crystal	space group	system	measured	method	result
bismuth(III) telluride	R-3m	-	volume = 33.95 Å³/atom (diffraction)	HSE06+D3	atomic volume 32.4 Å3/atom
Pb4SnTe5	R-3m	-	Pb0.8Sn0.2Te (alloy, Fm-3m): band gap = 0.21 eV (300 K, p-type, near-surface region, from extrapolation of capacitance curve, electrolyte capacitance-voltage)	HSE06 hybrid DFT	calculated smallest direct gap 0.92 eV
Ag6SnF12	R-3	-	-	r2SCAN+rVV10	atomic volume 14.8 Å3/atom
CaZrN2	R-3m	neutral N vacancy, N-rich	-	r2SCAN meta-GGA	E_f 3.14 eV
Ni3Si4	R-3m	compare: mixture	-	RPBE against the same mixture relaxed again	RPBE energy relative to the mixture of competing phases 48 meV atom⁻¹
beta-TaON	P21/c	-	band gap = 2.5 eV (approximate value)	evGW0	calculated energy band gap 3.11 eV
Zn15Ti16SnO48	R3	-	-	r2SCANh	calculated band gap including spin-orbit coupling 1.02 eV; density 5.31 g cm⁻³; signed distance to the hull of all other phases (positive above) 59 meV atom⁻¹
Ag4Ga3Sb(SO4)8	Cm	no spin	-	r2SCANh	E_form -1.39 eV per atom